{"compound": "sodium iodide (NaI)", "space_group": "Fm-3m, No. 225", "experimental value": "refractive index 1.774 (powder, at 589 nm, grain immersion in white light)", "method": "r²SCAN+D3", "remark": "of the electrons alone, at long wavelengths", "refractive index": 1.79, "linear birefringence": 0.000}
{"compound": "CsCl-type thallium monobromide", "experimental value": "volume 31.52 Å³/atom (diffraction)", "method": "r²SCANh", "volume per atom [Å^3/atom]": 32}
{"compound": "fluorite europous fluoride", "experimental value": "shear modulus 30.79 GPa (fluorite, single crystal, 300 K, Hill average of single-crystal constants, ultrasonic pulse), Poisson's ratio 0.294 (fluorite, 300 K, Hill average, ultrasonic pulse), C12 43.4 GPa (fluorite, single crystal, 300 K, ultrasonic), C44 31.7 GPa (fluorite, single crystal, 77 K, ultrasonic)", "method": "r²SCAN", "isotropic shear modulus [GPa]": 33.0, "polycrystalline elastic modulus E [GPa]": 86.7, "polycrystalline Poisson's ratio ν": 0.312, "c12 [GPa]": 53.5, "c13 [GPa]": 53.5, "c44 [GPa]": 31.7}
{"compound": "spinel CdIn2O4", "space_group": "Fd-3m", "method": "LAK", "ΔH_f [eV/atom]": -1.8}
{"compound": "demicheleite-(Cl) (bismuth thiochloride)", "space_group": "Pnma, No. 62", "system": "r2SCAN+rVV10 optimized structure", "experimental value": "band gap 1.89 eV (experimental value quoted from Springer Materials)", "method": "DD-r²SCANH with spin-orbit coupling", "theoretical E_g^dir [eV]": 2.30}
{"compound": "alpha-tellurium(IV) oxide", "experimental value": "refractive index 2.35, size of the birefringence 0.16 (paratellurite, single crystal, at 589 nm)", "method": "GGA-PBE", "remark": "of the electrons alone, at long wavelengths", "refractive index": 2.35, "linear birefringence": 0.145}
{"compound": "dipotassium peroxide (K2O2)", "space_group": "Cmce, No. 64", "experimental value": "formation enthalpy -494.1 kJ/mol (298.15 K)", "method": "PET-MAD (a learned potential that was trained on r²SCAN), at its own relaxed structure and not DFT's", "ΔH_f [eV/atom]": -1.2}
{"compound": "zircon-type neodymium orthovanadate", "method": "optB88-vdW", "ΔH_f [eV/atom]": -3.3}
{"compound": "columbite calcium metaniobate", "experimental value": "refractive index 2.18 (fersmite, single crystal, greatest principal value)", "method": "revPBE+D3", "remark": "of the electrons alone, at long wavelengths", "refractive index": 2.16, "linear birefringence": 0.138}
{"compound": "spinel CdCr2Se4", "space_group": "Fd-3m", "experimental value": "refractive index 3.02 (spinel, 298 K)", "method": "HSEsol", "remark": "of the electrons alone, at long wavelengths", "refractive index": 2.99, "linear birefringence": 0.000}
{"compound": "chromium germanide (Cr5Ge3)", "space_group": "I4/mcm, No. 140", "method": "GGA-PBEsol", "ΔH_f [eV/atom]": 0.0}
{"compound": "cesium yttrium cadmium selenide (CsYCdSe3)", "space_group": "Cmcm, No. 63", "system": "r2SCAN+rVV10 optimized structure", "experimental value": "optical gap 2.54 eV (for light along the 11.1 Å axis, at an unstated temperature, by optical absorption, on a single crystal)", "method": "QSGW", "theoretical E_g^dir [eV]": 4.27}
{"compound": "lanthanum magnesium titanate (La2MgTiO6)", "space_group": "P2_1/c, No. 14", "experimental value": "a = 5.564 Å (powder XRD, on the paper's own axes)", "method": "optB88-vdW", "lattice parameter a [Å]": 5.571, "unit-cell edge length b [Å]": 5.612, "lattice parameter c [Å]": 9.649, "β [deg]": 125.18}
{"compound": "zirconium triselenide (ZrSe3)", "space_group": "P2_1/m, No. 11", "system": "r2SCAN+rVV10 optimized structure", "experimental value": "optical gap 1.25 eV (ZrSe3 type)", "method": "r²SCAN+rVV10 with independent particles and G0W0's gap, where absorption reaches 1 per μm", "remark": "by direct transitions alone, 0.52 eV above the indirect gap", "theoretical optical gap E_opt [eV]": 1.82}
{"compound": "hexagonal tantalum disilicide", "experimental value": "a = 4.784 Å (hexagonal)", "method": "revTPSS", "lattice parameter a [Å]": 4.749, "lattice parameter c [Å]": 6.556}
{"compound": "aluminium tribromide (AlBr3)", "space_group": "P2_1/c, No. 14", "experimental value": "formation enthalpy -516 kJ/mol, or -1.34 eV/atom (298 K)", "method": "optB88-vdW", "ΔH_f [eV/atom]": -1.1}
{"compound": "Pr2Te4O11", "space_group": "C2/c", "method": "revTPSS", "ΔH_f [eV/atom]": -1.8}
{"compound": "Ag8 S6 Si1", "space_group": "Pna2_1, No. 33", "experimental value": "a = 15.058, b = 7.436, c = 10.541 Å (298 K, powder XRD, on the paper's own axes)", "method": "r²SCANh", "lattice parameter a [Å]": 15.090, "unit-cell edge length b [Å]": 7.470, "lattice parameter c [Å]": 10.581}
{"compound": "Cu2MnAl Heusler alloy", "space_group": "Fm-3m, No. 225", "experimental value": "volume 13.17 Å³/atom (diffraction)", "method": "r²SCAN+rVV10", "volume per atom [Å^3/atom]": 13}
{"compound": "α-chromium sesquioxide", "experimental value": "band gap 3.4 eV", "method": "B3LYP", "theoretical bandgap energy [eV]": 4.6}
{"compound": "eitelite Na2Mg(CO3)2", "experimental value": "volume 10.54 Å³/atom (diffraction)", "method": "vdW-DF2", "volume per atom [Å^3/atom]": 11}
{"compound": "elemental chromium (Cr)", "space_group": "Im-3m, No. 229", "method": "BLYP", "remark": "in its own antiferromagnetic order", "magnetization M [Bohr magnetons per atom]": 0.0}
{"compound": "gamma-caesium lead triiodide", "experimental value": "volume 44.39 Å³/atom (293 K, diffraction)", "method": "RPBE", "volume per atom [Å^3/atom]": 55}
{"compound": "half-Heusler lithium zinc phosphide", "method": "r²SCAN0", "theoretical E_g^dir [eV]": 3.54}